DFT results

Task: estimate the HSE06@PBE result for Cd1 S1 Te3 Zn3 in Pm (-1% equibiaxial strain in (001)).
Answer: computed Eg (direct) 1.503 eV

In the lab, ZnTa2O6 (Pbcn) at ambient pressure shows a band gap of 4.36 eV.
Q: What does AM05 give for ZnTa2O6 (zinc tantalate) in C2/m (at 20 GPa)?
A: The computed Eg (direct) is 3.341 eV.

Task: estimate the r2SCAN meta-GGA result for Ge1 O4 Ti1 in P-42_1m.
Answer: computed Eg (direct) 1.966 eV

Q: What does B3LYP give for SnGe4Te5 in Cm (remark: doubtful)?
A: The computed Eg (direct) is 1.056 eV.

Task: estimate the HSE06@PBE result for Cd2 Mg1 S3 in P6_3mc (+1% equibiaxial strain in (10-10)).
Answer: computed Eg (direct) 2.481 eV

Q: What does HSE03 give for LuNbO4 (lutetium orthoniobate) in P2_1?
A: The computed Eg (direct) is 4.077 eV.

Q: What does HSE06 hybrid DFT give for LiCa3MgB3N6 in R-3m?
A: The computed Eg (direct) is 3.811 eV.

Q: What does HSE06@PBE give for HfGeSi2O8 in Cmm2?
A: The computed Eg (direct) is 4.601 eV.

Task: estimate the PBEsol0 result for Cd1 O2 Zn1 in P3m1 ((0001) in-plane biaxial strain of -1.5%, no out-of-plane cell relaxation).
Answer: computed Eg (direct) 2.072 eV

Q: What does HSE06@PBE give for RhF3 in R-3c?
A: The computed Eg (direct) is 2.676 eV.

Q: What does WC give for Al1 Ga1 N4 Sc2 in Pmmm?
A: The computed Eg (direct) is 0.749 eV.

Q: What does HSE06 hybrid DFT give for Cd1 Pb1 Te2 in R-3m?
A: The computed Eg (direct) is 1.361 eV.

In experiments on unstrained Ga2O3 (corundum, R-3c), the smallest direct gap is 5.32 eV.
Q: What does HSE06@PBE give for alpha-gallium sesquioxide in R-3c (-2.4% strain applied along the [11-20] axis)?
A: The computed Eg (direct) is 4.637 eV.

When ZrO2 (monoclinic, P21/c) at ambient pressure is measured, the smallest direct gap is 5.3 eV (electron energy loss spectroscopy).
Q: What does GW (G₀W₀@LDA) give for c-zirconium(IV) oxide (at 2.5 GPa)?
A: The computed Eg (direct) is 5.268 eV.

In the lab, unstrained Cu2HgGeS4 (high-temperature orthorhombic, Pmn21) shows a band gap of 1.6 eV.
Task: estimate the DFT-LDA result for stannite Cu2HgGeS4 (-2% equibiaxial strain in (001)) (remark: doubtful: the gap is so narrow that the bands may be crossed or inverted).
Answer: computed Eg (direct) 0.044 eV

Q: What does PBE0@PBE give for Al1 Ga3 Sb4 in Amm2 (+2% strain applied along the [010] axis)?
A: The computed Eg (direct) is 1.516 eV.